DFT results

cesium lead iodide (Pm-3m, cubic), under 2 GPa
functional: PBE+D3(BJ)
mean atomic volume: 45 Å³ per atom
observed: CsPbI3 (Pnma) at ambient pressure: volume = 44.39 Å³/atom (293 K, diffraction)